Computed values

Co2Ni in P-3m1 was studied in DFT-PBEsol, where its V/N equals 10.4 Å³/atom.
Hg2GeTe4 in I-4 (-2% biaxial strain in the (100) plane) was studied in MACE-MPA-0 (machine-learned potential), where its E_strain equals 2.547 meV/atom and its average in-plane stress (σxx + σyy)/2 (tensile > 0) equals -0.593 GPa.
Within TM, Ta₂TiMoSi₄ in Pmm2, no. 25 (uniaxial strain ε = +0.5% along [010]) is found to have an electronic DOS in a window of about ±0.2 eV centered on the Fermi energy of 0.419 states/eV per atom.
Within PET-MAD-S 1.6 (machine-learned potential), Sr2PtAg in R3m is found to have a lowest q = 0 optical phonon frequency ν_opt (minus sign if imaginary) of 66.49 cm^-1.
Within PET-OMat-S (machine-learned potential), Ba₃SrCo₂O₉ in P3̄m1, no. 164 (remark: without LO-TO splitting) is found to have a highest phonon wavenumber at q = 0 (without LO–TO splitting) of 656 cm^-1.
Within LDA+SOC, RhAl₂Cu₂ in P4/m, no. 83 (-1.5% isotropic strain within the (001) plane) is found to have an electronic DOS in a window of about ±0.2 eV centered on the Fermi energy of 0.420 states/eV per atom.
CoAgAl₆ in P6̄m2, no. 187 was studied in EAM (force field) (remark: without LO-TO splitting), where its highest phonon wavenumber at q = 0 (without LO–TO splitting) equals 277 cm^-1.
When CaO (cubic, Fm-3m) is measured, the refractive index is 1.83 (at 589 nm, light microscopy). calcium oxide in P6₃/mmc, no. 194 was studied in DFT-r2SCAN, where its strong-absorption onset (α = 10 μm⁻¹) equals 4.626 eV, its reflectivity at 589 nm equals 10.43 %, its n at 589 nm equals 1.954, its absorption index k at 589 nm equals 0.000, its n at 193 nm equals 2.494 and its absorption index k at 193 nm equals 0.662.
SnWSSe3 in Pm was studied in r2SCAN+rVV10, where its V/N equals 23.8 Å³/atom.
LiInC in P6₃/mmc, no. 194 was studied in PET-OMAD-S (machine-learned potential), where its E_form equals 0.68 eV atom⁻¹.
Within PBEsol+DMFT, CoRuNi₁₆ in C2/m, no. 12 is found to have a maximum long-time d-shell magnetic moment in the paramagnetic phase of 1.426 Bohr magnetons, a maximum short-time (τ = 0) d-shell moment of 1.791 Bohr magnetons and a QP mass enhancement of 2.392.
Within DFT-HSE06, AgPbSeF in P4/nmm, no. 129 (remark: doubtful: it includes the strain energy of another functional's geometry) is found to have an E_form of -1.11 eV atom⁻¹.
Within SevenNet-0 (machine-learned potential), RbAuF₆ in R3̄, no. 148 (+1% isotropic strain within the (0001) plane) is found to have an E_strain of 0.308 meV/atom and an average in-plane stress (σxx + σyy)/2 (tensile > 0) of 0.264 GPa.
Si₆H₁₂N₃OP in R3m, no. 160 was studied in rVV10, where its C33 equals 21.64 GPa, its C44 equals 7.47 GPa and its ν (Hill average) equals 0.279.
Within PET-MAD-S 1.6 (machine-learned potential), TiTa2Mo5 in I4/mmm is found to have a modulus of rigidity (Hill average) of 69.16 GPa, a Hill-averaged Young's modulus of 183.6 GPa, a C11 of 301.7 GPa, a C12 of 115.7 GPa, a C13 of 114.7 GPa and a C33 of 299.6 GPa.
Within DFT-HSE06, CaAg in Pm3̄m, no. 221 is found to have a bulk modulus of 34 GPa.
Within DFT (LDA), CoNiAgCu in Pmm2 (-1% uniaxial strain along [001]) is found to have a V/N of 11.8 Å³/atom.
AgAuIn₂Te₈ in P1̄, no. 2 was studied in DFT-PBEsol, where its V/N equals 27.8 Å³/atom.
Within DFT-r2SCAN, V₃PbC in Cmcm, no. 63 is found to have a cell length a of 3.132 Å, a lattice constant b of 11.62 Å, a lattice parameter c of 7.877 Å, a density of 8.621 g/cm^3, a mean nearest-neighbor separation of 2.180 Å and a shortest C–neighbor distance in the first coordination shell of 1.996 Å.
selenium dioxide in P2₁2₁2₁, no. 19 (3 GPa) was studied in HSE06+D3, where its calculated Eg equals 4.88 eV.
Tl₂WBr₆ in Fm3̄m, no. 225 (-3% biaxial strain in (111), no Poisson relaxation) was studied in DFT-HSE06 (remark: doubtful: the cells may be in different spin or electronic states, so their differences needn't come from the stated change), where its calculated Eg equals 0.00 eV.
BaPbHf₂O₆ in Pmm2, no. 25 (+2.25% shear deformation between [001] and [010]) was studied in DFT-PBEsol, where its calculated Eg equals 3.51 eV.
Within LAK, ScAgZrSe4 in Imma (remark: doubtful: it includes the strain energy of another functional's geometry) is found to have an E_form of -1.37 eV atom⁻¹.
When MgTiO3 (R-3) is measured, the Debye temperature is 687 K (from elastic constants, from the density and sound velocities measured by Liebermann). orthorhombic perovskite MgTiO3 in Pnma was studied in DFT-PBEsol, where its Debye temperature from elastic constants equals 809.8 K.